Computed values

ScInN2 (space group R-3m), +2% biaxial strain in the (11-20) plane; PET-OMat-S (machine-learned potential) (remark: without LO-TO splitting); highest Γ-point phonon frequency: 535 cm^-1
Co4NiGe (space group P-6m2), at 2.5 GPa; PET-OMat-S (machine-learned potential); V/N: 11.3 Å^3/atom
14H-SiC; HSE06@PBE; calculated smallest direct gap: 3.955 eV [experiment: SiC (3C, F-43m): smallest direct gap 5.8 eV (X5v-X1c critical point transition, assigned with band calculation, reflectivity)]
quartz-type GeO₂; PBEsol; density ρ: 4.252 g/cm3; mean NN distance: 1.752 angstrom; a-axis length: 4.987 angstrom; c lattice constant: 5.691 angstrom; min. NN distance for Ge: 1.752 angstrom [experiment: density 4.28 g/cm³ (hexagonal quartz-like), a = 4.989, c = 5.653 Å (single crystal, 295 K, single-crystal X-ray diffraction)]
BiTe (space group P-3m1), +2.4% biaxial strain in the (0001) plane, other dimensions held; PBE+D3(BJ); strain energy per atom: 11.17 meV/atom; average of the two in-plane principal stresses (tension taken as positive): 2.107 GPa
AgGaSSe (space group C2), C2-ordered; r²SCAN (remark: doubtful: it includes the strain energy of another functional's geometry); E − E(I212121 ordering): 3.662 meV/atom
Sr₂HfMnO₆ (space group P4/mmm), at p = 15 GPa; PBEsol (remark: not the ground state); change in cell volume: -7.004 %
cubic perovskite BaMoO₃, biaxially strained by +3% in the (110) plane, cell otherwise fixed; MACE-MPA-0 (machine-learned potential); lowest zone-center optical phonon frequency (negative if imaginary): 73.85 cm^-1
Zn₂SeTe (space group P-4m2); PBE+D4; lowest zone-center optical phonon frequency (negative if imaginary): 52.19 cm^-1
Al₄TeSeS₂ (space group P3m1); PBE+D3(BJ); V/N: 24.3 Å^3/atom
elpasolite-type Cs₂AgInF₆; PBE+D3(BJ); electron effective mass m*: 0.42 m_0
LaYNb₂O₈ (space group C2), [001]–[010] shear strain: +1.12%; MACE-MPA-0 (machine-learned potential); strain energy per atom: 0.213 meV/atom; shear stress τ: 0.448 GPa
Ta₂MoVC₄ (space group C2/m), biaxially strained by +2% in the (001) plane, cell otherwise fixed; MACE-MPA-0 (machine-learned potential); strain energy per atom: 20.38 meV/atom; average of the two in-plane principal stresses (tension taken as positive): 14.71 GPa
Mo₄S₃Se₅ (space group Pm), uniaxial [100] strain of -1%; GFN1-xTB (tight binding) (remark: doubtful: it relaxed to a cell whose proportions differ from the given one's by over 8%); V/N: 19.2 Å^3/atom
Hf₅ZrN₆ (space group P-6m2); MACE-MPA-0 (machine-learned potential); V/N: 11.8 Å^3/atom
Ti4CN3 (space group Cmmm), +3.6% uniaxial strain along [001]; PBE; density of states within about 0.2 eV of the Fermi energy: 0.395 states/eV per atom; strain energy per atom: 16.83 meV/atom; tension-positive uniaxial stress: 15.16 GPa